Simulation summary

LaYCu2S4 in P-3m1; GGA-PBEsol (remark: without LO-TO splitting); highest-frequency Γ mode without LO–TO splitting: 442 cm^-1
Mg5S2Te3 in I-4m2, +3.6% [110]/[001] shear strain; HSE12; calculated band-gap energy: 3.4 eV
Pb2BiI in R-3m; HSE06 (remark: doubtful: it includes the strain energy of another functional's geometry); formation energy per atom: -0.3 eV/atom
aluminum thiophosphate (AlPS4) in I-4, -3% equibiaxial strain in (001), other strain components zero; GGA-PBEsol; ΔE vs. the undeformed cell: 6.431 meV atom⁻¹; mean in-plane stress (negative in compression): -1.683 GPa
PdAu7 in Fm-3m; GGA-PBEsol (remark: without LO-TO splitting); highest-frequency Γ mode without LO–TO splitting: 168 cm^-1
Zr6CSb in R-3, constrained to the Ti6CSb lattice; r2SCAN+rVV10; DOS within ~0.2 eV of E_F: 0.724 states/eV per atom
barium trisulfide (BaS3) in P-421m, constrained to the BaSe3 lattice; GGA-PBEsol; calculated band-gap energy: 1.2 eV [experiment: BaS3 (P-421m): band gap 2.51 eV (nanostructure, diffuse reflectance)]
MgCdO2 in Pmmn; GGA-PBEsol; elastic Debye temperature θ_D: 503.8 K
Sc2SbSe in R-3m; SOGGA; ρλ perpendicular to the c-axis: 14.78 10⁻¹⁶ Ω m²; ρ × λ parallel to the c axis: 21.12 10⁻¹⁶ Ω m²
Mg3Rh4Al in P4/mmm; GGA-PBEsol; calculated band-gap energy: 0.0 eV
Sn6S2SeTe3 in C2/m; r²SCAN; mass density: 5.976 g/cm^3; avg. NN distance r_NN: 2.997 Å; a: 7.513 Å; unit cell dimension b: 13.02 Å; cell length c: 7.467 Å; conventional-cell β: 109.6 °
Tl2SiCl6 in Fm-3m; HSE06; calculated direct gap E_g,dir: 4.691 eV
K2CdSnS4 in I-42m, under 6 GPa; GGA-PBEsol; calculated direct gap E_g,dir: 2.287 eV
TaV5N3 in Cm; r²SCAN; DOS within ~0.4 eV of E_F: 0.561 states/eV per atom; frequency of the highest optical mode at Γ in the computed cell: 692.5 cm^-1; Ta2N–V2N mixing energy (P-31m endmembers as reference): 29.07 meV atom⁻¹
CuAl2-type iron digermanide, under 3 GPa; HSE06 (remark: doubtful; without LO-TO splitting); highest-frequency Γ mode without LO–TO splitting: 304 cm^-1
Pb3Zr2SnO9 in P3m1; LDA; electron effective mass: 0.37 mₑ
W3MoRu2 in P4/mmm, constrained to the Nb3MoRu2 lattice; HSE06; calculated band-gap energy: 0.0 eV
Fe3Ga in Immm, +1% uniaxial deformation along [010]; SCAN; calculated band-gap energy: 0.0 eV
FeGa2Te4 in P-42m; HSE06 (remark: not the ground state); atomic volume: 31 Å³/atom
rhombohedral molybdenum disulphide, +2% strain along the [1-100] axis, no transverse cell relaxation; GFN1-xTB (tight binding) (remark: doubtful: it relaxed to a cell whose proportions differ from the given one's by over 8%); lowest zone-center optical phonon frequency (negative if imaginary): 232.4 cm^-1
Sr2Ni2InSn5 in Amm2; r2SCAN+rVV10; formation energy per atom: -0.5 eV/atom
rock-salt indium monotelluride; r²SCAN; atomic volume: 30 Å³/atom [experiment: volume 29.22 Å³/atom (diffraction)]
Ba2CaPbSe4 in P2/m; r²SCAN; atomic volume: 32 Å³/atom
Ti2MoAl in Fm-3m; AM05; DOS within ~0.2 eV of E_F: 0.704 states/eV per atom; average Fermi velocity: 3.208 10⁵ m/s